{"compound": "tetragonal TiTa2Mo5", "space_group": "I4/mmm", "method": "PET-MAD-S 1.6 (machine-learned potential)", "elastic tensor component C44 [GPa]": 56.99, "Poisson's ratio from the Hill-averaged bulk and shear moduli": 0.327, "isotropic aggregate V_P [km s⁻¹]": 4.875, "transverse acoustic velocity v_T in polycrystalline form [km s⁻¹]": 2.471, "Debye temperature (elastic) [K]": 325.2}
{"compound": "ZrMnIrGe", "space_group": "F-43m", "method": "LDA (VWN)", "remark": "doubtful: the gap is so narrow that the bands may be inverted", "CBM effective mass [mₑ]": 1.48}
{"compound": "CO2", "space_group": "Pa-3", "system": "at 6 GPa", "method": "rVV10", "atomic volume [Å3/atom]": 11.0, "observed": "CO2 (Pa-3) at ambient pressure: volume 14.82 Å³/atom (150 K, diffraction)"}
{"compound": "trigonal SrCaAu2Sn2", "space_group": "P-3m1", "method": "PET-OMat-S (machine-learned potential)", "formation energy [eV atom⁻¹]": -0.72}